We ran MACE-MPA-0 (machine-learned potential) on CoPd2NiGe4 [Pm] and found that its polycrystalline shear modulus in the Voigt-Reuss-Hill approximation is 51.43 GPa and its VRH-averaged elastic modulus E is 135.7 GPa. We ran SevenNet-l3i5 (machine-learned potential) on Hg2Cd2S3Se [P3m1] and found that its polycrystalline shear modulus in the Voigt-Reuss-Hill approximation is 14.37 GPa, its VRH-averaged elastic modulus E is 39.29 GPa, its elastic constant C11 is 69.82 GPa, its elastic constant C12 is 42.18 GPa, its elastic constant C13 is 35.37 GPa and its elastic constant C33 is 77.17 GPa. We ran MACE-MPA-0 (machine-learned potential) on In3As2Sb [Imm2] and found that its polycrystalline shear modulus in the Voigt-Reuss-Hill approximation is 17.78 GPa, its VRH-averaged elastic modulus E is 47.19 GPa, its polycrystalline Poisson's ratio ν (Hill average) is 0.327, its empirical-model Hv is 2.684 GPa, its longitudinal wave speed c_L in a polycrystal is 3.591 km/s and its v_t (polycrystal) is 1.820 km/s. We ran MACE-MPA-0 (machine-learned potential) on Ba2ZrHfO6 [Fm-3m] (on the lattice of Ba2ZrTiO6) and found that its polycrystalline shear modulus in the Voigt-Reuss-Hill approximation is 107.6 GPa, its VRH-averaged elastic modulus E is 274.2 GPa, its elastic constant C11 is 385.5 GPa, its elastic constant C12 is 110.7 GPa, its elastic constant C44 is 91.33 GPa and its polycrystalline Poisson's ratio ν (Hill average) is 0.274. We ran SevenNet-0 (machine-learned potential) on Cs2CaV4O12 [P4/mmm] and found that its polycrystalline shear modulus in the Voigt-Reuss-Hill approximation is 15.08 GPa, its VRH-averaged elastic modulus E is 40.60 GPa, its elastic constant C11 is 88.59 GPa, its elastic constant C12 is 24.59 GPa, its elastic constant C13 is 25.23 GPa and its elastic constant C33 is 70.81 GPa. When TiGeO4 [Cmmm] is calculated with rigid-ion Morse (force field), the polycrystalline shear modulus in the Voigt-Reuss-Hill approximation is 146.4 GPa, the VRH-averaged elastic modulus E is 368.1 GPa, the polycrystalline Poisson's ratio ν (Hill average) is 0.257, the longitudinal wave speed c_L in a polycrystal is 9.331 km/s, the v_t (polycrystal) is 5.335 km/s and the Debye temperature derived from elastic moduli is 821.2 K. When ZrMoPd6 [Pmm2] is calculated with EAM (force field), the polycrystalline shear modulus in the Voigt-Reuss-Hill approximation is 27.58 GPa and the VRH-averaged elastic modulus E is 78.22 GPa. When WZ indium phosphide is calculated with PET-OMAD-S (machine-learned potential), the polycrystalline shear modulus in the Voigt-Reuss-Hill approximation is 29.91 GPa, the VRH-averaged elastic modulus E is 77.56 GPa and the E − E_ZB is 3.19 meV atom⁻¹. Measurements on InP (F-43m) find a shear modulus of 34 GPa and a Young's modulus of 89 GPa. When Mn3Co3Ni2N2 [P4mm] is calculated with PET-OMat-S (machine-learned potential), the polycrystalline shear modulus in the Voigt-Reuss-Hill approximation is 66.05 GPa, the VRH-averaged elastic modulus E is 171.9 GPa and the total energy with respect to the P-4m2-ordered phase is 6.806 meV atom⁻¹. When GaSe [P-6m2] is calculated with PBE+D3(BJ), the polycrystalline shear modulus in the Voigt-Reuss-Hill approximation is 19.43 GPa, the VRH-averaged elastic modulus E is 48.19 GPa and the relative total energy (R3m phase taken as zero) is 0.28 meV atom⁻¹. We ran PBEsol on titanium dioxide [Fm-3m] (at the lattice parameters of HfO2) and found that its polycrystalline shear modulus in the Voigt-Reuss-Hill approximation is 46.19 GPa, its VRH-averaged elastic modulus E is 124.4 GPa, its elastic constant C11 is 417.7 GPa, its elastic constant C12 is -6.36 GPa and its elastic constant C44 is 3.37 GPa. When unstrained TiO2 (rutile, P42/mnm) is measured, the shear modulus is 115 GPa (isotropic average). When unstrained TiO2 (tetragonal) is measured, the Young's modulus is 280 GPa. When YSc2N3 [P-3m1] is calculated with PBE (remark: doubtful), the polycrystalline shear modulus in the Voigt-Reuss-Hill approximation is 135.6 GPa, the VRH-averaged elastic modulus E is 325.4 GPa, the elastic constant C11 is 361.7 GPa, the elastic constant C12 is 93.11 GPa, the elastic constant C13 is 84.85 GPa and the elastic constant C33 is 379.3 GPa. When MgZnHf2O6 [R3] is calculated with SevenNet-0+D3(BJ) (machine-learned potential), the polycrystalline shear modulus in the Voigt-Reuss-Hill approximation is 59.57 GPa, the VRH-averaged elastic modulus E is 158.8 GPa, the elastic constant C11 is 273.6 GPa, the elastic constant C12 is 142.1 GPa, the elastic constant C13 is 101.1 GPa and the elastic constant C33 is 212.1 GPa. When PbSi5C6 [P3m1] is calculated with PBEsol, the polycrystalline shear modulus in the Voigt-Reuss-Hill approximation is 139.4 GPa, the VRH-averaged elastic modulus E is 336.6 GPa, the elastic constant C11 is 389.3 GPa, the elastic constant C12 is 112.0 GPa, the elastic constant C13 is 61.65 GPa and the elastic constant C33 is 476.2 GPa. When LaInGe [P-6m2] is calculated with PET-OMat-S (machine-learned potential), the polycrystalline shear modulus in the Voigt-Reuss-Hill approximation is 22.59 GPa, the VRH-averaged elastic modulus E is 59.88 GPa, the elastic constant C11 is 85.85 GPa, the elastic constant C12 is 60.96 GPa, the elastic constant C13 is 37.55 GPa and the elastic constant C33 is 77.81 GPa. When HfNbN2 [P4/mmm] is calculated with PET-OMat-S (machine-learned potential), the polycrystalline shear modulus in the Voigt-Reuss-Hill approximation is 110.5 GPa, the VRH-averaged elastic modulus E is 291.9 GPa, the elastic constant C11 is 418.1 GPa, the elastic constant C12 is 264.4 GPa, the elastic constant C13 is 128.8 GPa and the elastic constant C33 is 562.4 GPa. When HfTa2Nb2N5 [I4mm] is calculated with MACE-MPA-0 (machine-learned potential), the polycrystalline shear modulus in the Voigt-Reuss-Hill approximation is 110.8 GPa, the VRH-averaged elastic modulus E is 299.4 GPa, the elastic constant C11 is 503.0 GPa, the elastic constant C12 is 327.6 GPa, the elastic constant C13 is 231.8 GPa and the elastic constant C33 is 452.4 GPa. When In3AlAs4 [P3m1] is calculated with PBEsol, the polycrystalline shear modulus in the Voigt-Reuss-Hill approximation is 26.86 GPa, the VRH-averaged elastic modulus E is 69.58 GPa, the elastic constant C11 is 96.57 GPa, the elastic constant C12 is 44.21 GPa, the elastic constant C13 is 29.26 GPa and the elastic constant C33 is 110.6 GPa. When Sn3PtSe8 [P-3m1] is calculated with rVV10, the polycrystalline shear modulus in the Voigt-Reuss-Hill approximation is 18.01 GPa, the VRH-averaged elastic modulus E is 46.89 GPa, the elastic constant C11 is 104.2 GPa, the elastic constant C12 is 36.22 GPa, the elastic constant C13 is 25.02 GPa and the elastic constant C33 is 34.43 GPa. When wurtzite GaAs [P63mc] is calculated with GFN1-xTB (tight binding), the polycrystalline shear modulus in the Voigt-Reuss-Hill approximation is 28.91 GPa, the VRH-averaged elastic modulus E is 73.66 GPa, the elastic constant C11 is 96.61 GPa, the elastic constant C12 is 36.64 GPa, the elastic constant C13 is 26.46 GPa and the elastic constant C33 is 117.3 GPa. In experiments on GaAs (F-43m), the Young's modulus is 117 GPa. In experiments on GaAs (phase not stated), the shear modulus is 46.6 GPa (isotropic average). We ran PBE on wurtzite aluminum arsenide [P6_3mc] and found that its polycrystalline shear modulus in the Voigt-Reuss-Hill approximation is 38.59 GPa, its VRH-averaged elastic modulus E is 97.19 GPa, its elastic constant C11 is 124.1 GPa, its elastic constant C12 is 45.08 GPa and its elastic constant C13 is 31.54 GPa. In the lab, AlAs (F-43m) shows a shear modulus of 44 GPa and a Young's modulus of 116 GPa. We ran MACE-MPA-0 (machine-learned potential) on La3Y3TaNbSe14 [P1] and found that its polycrystalline shear modulus in the Voigt-Reuss-Hill approximation is 17.19 GPa, its VRH-averaged elastic modulus E is 44.83 GPa, its polycrystalline Poisson's ratio ν (Hill average) is 0.304, its longitudinal wave speed c_L in a polycrystal is 3.252 km/s, its v_t (polycrystal) is 1.726 km/s and its Debye temperature derived from elastic moduli is 191.4 K. We ran PBE on LuIn2GaO6 [P-6m2] (at the lattice parameters of ScIn2GaO6) and found that its polycrystalline shear modulus in the Voigt-Reuss-Hill approximation is 56.91 GPa, its VRH-averaged elastic modulus E is 155.0 GPa, its elastic constant C11 is 281.6 GPa, its elastic constant C12 is 198.1 GPa and its elastic constant C13 is 117.1 GPa. We ran MACE-MPA-0 (machine-learned potential) on Hg3SeTe2 [I-4m2] and found that its polycrystalline shear modulus in the Voigt-Reuss-Hill approximation is 13.97 GPa, its VRH-averaged elastic modulus E is 37.26 GPa, its elastic constant C11 is 61.15 GPa, its elastic constant C12 is 19.24 GPa, its elastic constant C13 is 31.96 GPa and its elastic constant C33 is 46.71 GPa. When ScLuO3 [P3m1] is calculated with PBEsol, the polycrystalline shear modulus in the Voigt-Reuss-Hill approximation is 39.19 GPa, the VRH-averaged elastic modulus E is 109.2 GPa, the elastic constant C11 is 288.1 GPa, the elastic constant C12 is 171.1 GPa, the elastic constant C13 is 117.5 GPa and the elastic constant C33 is 202.7 GPa. When AgCuSc2S4 [I-4] is calculated with MACE-MPA-0 (machine-learned potential), the polycrystalline shear modulus in the Voigt-Reuss-Hill approximation is 10.22 GPa, the VRH-averaged elastic modulus E is 28.97 GPa, the elastic constant C11 is 64.14 GPa, the elastic constant C12 is 52.58 GPa, the elastic constant C13 is 57.16 GPa and the elastic constant C33 is 73.55 GPa. We ran rev-vdW-DF2 on ZrSSe [P3m1] and found that its polycrystalline shear modulus in the Voigt-Reuss-Hill approximation is 25.67 GPa, its VRH-averaged elastic modulus E is 62.70 GPa, its elastic constant C11 is 126.4 GPa, its elastic constant C12 is 26.20 GPa and its elastic constant C13 is 10.27 GPa. We ran WC on wurtzite indium arsenide [P6_3mc] (remark: doubtful) and found that its polycrystalline shear modulus in the Voigt-Reuss-Hill approximation is 24.98 GPa, its VRH-averaged elastic modulus E is 65.30 GPa, its elastic constant C11 is 92.20 GPa, its elastic constant C12 is 44.18 GPa, its elastic constant C13 is 31.27 GPa and its elastic constant C33 is 110.1 GPa. In experiments on InAs (F-43m), the shear modulus is 29.5 GPa (isotropic average of measured elastic constants) and the Young's modulus is 74 GPa. We ran MACE-MPA-0 (machine-learned potential) on cesium silver antimony iodide [P4/mmm] and found that its polycrystalline shear modulus in the Voigt-Reuss-Hill approximation is 7.29 GPa, its VRH-averaged elastic modulus E is 18.80 GPa, its elastic constant C11 is 39.80 GPa, its elastic constant C12 is 9.62 GPa, its elastic constant C13 is 8.08 GPa and its elastic constant C33 is 15.82 GPa. When InAl2GaSe6 [Cm] is calculated with SevenNet-0 (machine-learned potential) (remark: doubtful: it relaxed to a cell whose proportions differ from the given one's by over 8%), the polycrystalline shear modulus in the Voigt-Reuss-Hill approximation is 8.94 GPa, the VRH-averaged elastic modulus E is 21.86 GPa, the polycrystalline Poisson's ratio ν (Hill average) is 0.223, the longitudinal wave speed c_L in a polycrystal is 2.413 km/s, the v_t (polycrystal) is 1.442 km/s and the Debye temperature derived from elastic moduli is 157.4 K. When B2NP [P-6m2] is calculated with GFN1-xTB (tight binding) (remark: doubtful: it relaxed to a cell whose proportions differ from the given one's by over 8%), the polycrystalline shear modulus in the Voigt-Reuss-Hill approximation is 15.79 GPa, the VRH-averaged elastic modulus E is 45.14 GPa, the elastic constant C11 is 398.9 GPa, the elastic constant C12 is 395.9 GPa, the elastic constant C13 is 11.92 GPa and the elastic constant C33 is 29.66 GPa. When CuAu-ordered InAlAs2 [P-4m2] is calculated with PBEsol, the polycrystalline shear modulus in the Voigt-Reuss-Hill approximation is 32.23 GPa, the VRH-averaged elastic modulus E is 82.76 GPa, the elastic constant C11 is 114.4 GPa, the elastic constant C12 is 28.81 GPa and the elastic constant C13 is 49.33 GPa.